How well do first-principles methods describe Heusler Rh2CuSn?

Lattice constant a: calculated: HSE 6.144 Å; vdW-DF2 6.405 Å; rev-vdW-DF2 6.178 Å; r2SCANh 6.135 Å; AM05 6.118 Å; optB88-vdW 6.214 Å; PBE0 6.143 Å; optB86b-vdW 6.171 Å; GGA-PBEsol 6.128 Å; GGA-PBE 6.218 Å; B3LYP 6.245 Å; r²SCAN 6.154 Å; LDA 6.075 Å; BLYP 6.331 Å | experiment: 6.146 Å (diffraction)
Volume: calculated: GGA-PBE 15 Å³/atom; r²SCAN 14.56 Å³/atom; PBE0 14.49 Å³/atom; HSE 14.49 Å³/atom; SCAN 14.37 Å³/atom; LAK 15.41 Å³/atom; mBEEF 14.38 Å³/atom; PET-MAD (a learned potential that was trained on r2SCAN), at its own relaxed structure and not DFT's 14.58 Å³/atom; r2SCAN+rVV10 14.41 Å³/atom; LDA 14.04 Å³/atom; PET-OMat-S (machine-learned potential) 14.98 Å³/atom; BEEF-vdW 15.26 Å³/atom; MACE-MPA-0 (a learned potential that was trained on PBE), at its own relaxed structure and not DFT's 15.05 Å³/atom; GGA-PBEsol 14.38 Å³/atom | experiment: 14.51 Å³/atom (diffraction)